triclinic Sb3AsN4O4 (P1); HSE06; ΔH_f -0.04 eV per atom
AgCo2BO4 (I-42m); r2SCAN (remark: not the ground state); ΔH_f -1.39 eV per atom
tetragonal SrCa2NSb (P4/mmm); PBEsol; ΔH_f -1.12 eV per atom
cubic copper gallium germanide (CuGaGe) (F-43m); LDA; ΔH_f -0.04 eV per atom
D019 lanthanum trialuminide; PET-MAD-S 1.6 (machine-learned potential); ΔH_f -0.50 eV per atom; vs measured: formation enthalpy = -176 kJ/mol (powder, direct calorimetry)
orthorhombic Sr2Zn2Al intermetallic (Immm); SCAN+rVV10 (remark: doubtful: it includes the strain energy of another functional's geometry); ΔH_f -0.26 eV per atom
tetragonal Sc3Ru2Zn intermetallic (P4/mmm); r2SCAN; ΔH_f -0.59 eV per atom
monoclinic rhodium platinum copper telluride (RhPtCu2Te8) (C2/m); r2SCAN; ΔH_f -0.24 eV per atom
In2Al5Sb4As3 (R3m); GAM; ΔH_f 0.21 eV per atom
trigonal Nb3VSi2C2 (P3m1); SevenNet-0 (machine-learned potential); ΔH_f -0.57 eV per atom
hexagonal Ti4InC2S (P-6m2); MS0; ΔH_f -1.03 eV per atom
rhombohedral barium strontium lanthanum oxide (BaSr2La4O9) (R3); r2SCAN; ΔH_f -3.31 eV per atom